DFT results

formula & space group & system & expt. & method & remark & result \\
\hline
ordered Mg$_{0.2}$Cd$_{0.8}$Se & R3m, #160 & - & - & mTASK & - & theoretical minimum vertical band gap 2.468 eV \\
Co1 Ta2 & I4/mcm, #140 & +2% equibiaxial strain in (110), other strain components zero & - & PBEsol+DMFT & - & highest long-lived on-site d-electron moment in the paramagnetic (PM) phase 0.100 μ_B; highest instantaneous on-site magnetic moment of the d electrons 1.446 μ_B; mass enhancement m*/m 1.081 \\
Ag1 Br1 Cl3 Ga1 & P1, #1 & - & - & DFT (PBEsol) & - & θ$_{D}$ from the mean sound velocity 100.1 K \\
rock-salt InSe & Fm-3m & +0.75% biaxial strain in the (001) plane & - & r2SCAN meta-GGA & doubtful: the k-mesh, or the interpolation on it, may be too coarse & average nearest-neighbor distance 2.910 Å; shortest Se nearest-neighbour distance 2.910 Å; ε$_{zz}$ (z normal to the (001) plane) -0.726 % \\
B2 Nb1 Re1 & Amm2, #38 & - & - & HSEsol & without LO-TO splitting & maximum zone-center phonon frequency (no LO-TO splitting) 716 cm⁻¹ \\
AlGa2P2Sb & Cm & -2% biaxial strain in the (100) plane & - & r2SCAN meta-GGA & - & theoretical band gap 0.80 eV \\
Be1 S1 Se4 Zn4 & R3m, #160 & - & - & r2SCAN meta-GGA & without LO-TO splitting & maximum zone-center phonon frequency (no LO-TO splitting) 527 cm⁻¹ \\
In2 S5 Sn1 & P1, #1 & - & - & DFT-LDA & - & cell volume per atom 27.1 A^3/atom \\
ordered Sn$_{0.8}$Ge$_{0.2}$S & I4, #79 & - & - & r2SCAN meta-GGA & - & ΔE$_{f}$ -0.36 eV/atom \\
P1 Pd1 Sr1 & I4$_{1}$md, #109 & - & - & HSE06 hybrid DFT & - & wavenumber of the lowest-lying optical phonon at the Brillouin zone centre (negative if imaginary) 92.98 cm⁻¹ \\
F6 Mg2 Sr1 & P$\bar{3}$1m, #162 & - & - & DFT (PBEsol) & - & wavenumber of the lowest-lying optical phonon at the Brillouin zone centre (negative if imaginary) 107.0 cm⁻¹; ⟨ε$_{∞}$⟩ 2.025; directionally averaged long-wavelength refractive index 1.423; birefringence (n$_{e}$ − n$_{o}$) 0.000 \\
Ba1 K2 Mo2 O8 & R$\bar{3}$m, #166 & uniaxially strained by -1% along [1$\bar{1}$00] & - & MACE-MPA-0+D3(BJ) (machine-learned potential) & - & cell volume per atom 17.7 A^3/atom \\
Ge1 In3 La2 & Pmm2, #25 & - & - & PET-MAD-S 1.6 (machine-learned potential) & without LO-TO splitting & maximum zone-center phonon frequency (no LO-TO splitting) 199 cm⁻¹ \\
Ba2 Ca1 Se3 & P$\bar{3}$m1, #164 & - & - & DFT (PBEsol) & without LO-TO splitting & maximum zone-center phonon frequency (no LO-TO splitting) 213 cm⁻¹ \\
Au1 Pt2 & Fmmm, #69 & - & - & DFT (PBEsol) & - & cell volume per atom 15.7 A^3/atom \\
NaLi2LaP2 & P-3m1 & - & - & DFT (PBEsol) & without LO-TO splitting & maximum zone-center phonon frequency (no LO-TO splitting) 405 cm⁻¹ \\
Ir3 V2 & Immm, #71 & at 12 GPa & - & r2SCAN meta-GGA & doubtful & c-axis lattice parameter 13.69 Å \\
Ag1 In1 Se4 Zn2 & I$\bar{4}$2m, #121 & -4.5% equibiaxial strain in (001), other strain components zero & - & HSE06 hybrid DFT & - & wavenumber of the lowest-lying optical phonon at the Brillouin zone centre (negative if imaginary) 33.70 cm⁻¹ \\
ordered W$_{0.5}$Mo$_{0.5}$Si$_{0.5}$Ge$_{1.5}$ & Cm, #8 & uniaxially strained by +1% along [100] & - & r2SCAN meta-GGA & - & lattice parameter a 8.824 Å; lattice constant b 3.284 Å; c-axis lattice parameter 6.593 Å; density 9.883 g cm⁻³; average nearest-neighbor distance 2.643 Å; shortest Ge nearest-neighbour distance 2.626 Å \\
Fe1 Nb2 Pt1 Sn2 & I$\bar{4}$2d, #122 & (100)-plane biaxial strain: +3% & - & DFT (PBEsol) & without LO-TO splitting & maximum zone-center phonon frequency (no LO-TO splitting) 257 cm⁻¹ \\
iron tetranitride (FeN$_{4}$) & P$\bar{1}$, #2 & (001)-plane biaxial strain: -3% & - & PET-OMat-S (machine-learned potential) & - & wavenumber of the lowest-lying optical phonon at the Brillouin zone centre (negative if imaginary) 367.4 cm⁻¹ \\
Al1 As1 La1 P1 & R3m, #160 & lattice parameters set to TlAlPAs values & - & r2SCAN meta-GGA & - & wavenumber of the lowest-lying optical phonon at the Brillouin zone centre (negative if imaginary) -59.53 cm⁻¹ \\
Sc1 Y4 & I4/m, #87 & - & - & r2SCAN meta-GGA & - & ΔE$_{f}$ 0.07 eV/atom \\
Au3 S1 Se3 V1 & R3m, #160 & - & - & r2SCAN+rVV10 & - & directionally averaged hole effective mass (harmonic mean) 0.449 m0 \\
BaZrO3 & I4/mcm & +1.5% biaxial strain in the (001) plane & unstrained BaZrO3 (cubic perovskite, Pm-3m): band gap = 4.74 eV (UV-visible transmittance) & HSE06 hybrid DFT & - & theoretical band gap 4.68 eV \\
O1 Sc2 Zn1 & R3m, #160 & - & - & DFT-LDA & - & DOS near E$_{F}$ (about ±0.2 eV) 0.757 states/eV per atom; mean Fermi velocity ⟨v$_{F}$⟩ 2.305 10⁵ m/s \\
Mn1 Pt2 Ti1 & I4/mmm, #139 & - & - & PBEsol+DMFT & - & highest long-lived on-site d-electron moment in the paramagnetic (PM) phase 3.585 μ_B; highest instantaneous on-site magnetic moment of the d electrons 3.734 μ_B \\
Au1 Hf2 Mo1 & Fm$\bar{3}$m, #225 & - & - & DFT (PBEsol) & - & compression modulus 173 GPa \\
Pt1 S4 Se2 Sn2 & C2/m, #12 & - & - & r2SCAN50 & - & theoretical band gap 3.13 eV \\
C3 Ge1 Hf2 & P3m1, #156 & - & - & r2SCAN-L & - & directionally averaged hole effective mass (harmonic mean) 1.503 m0 \\
O4 Pt1 Sr1 Zn1 & P2/m, #10 & - & - & r2SCAN meta-GGA & - & conduction-band effective mass 1.23 m0 \\
spinel Zn2SnO4 & Fd-3m & - & highest zone-centre phonon = 667 cm⁻¹ (inverse spinel, ceramic, 300 K, Raman spectroscopy) & r2SCAN meta-GGA & without LO-TO splitting & maximum zone-center phonon frequency (no LO-TO splitting) 702 cm⁻¹ \\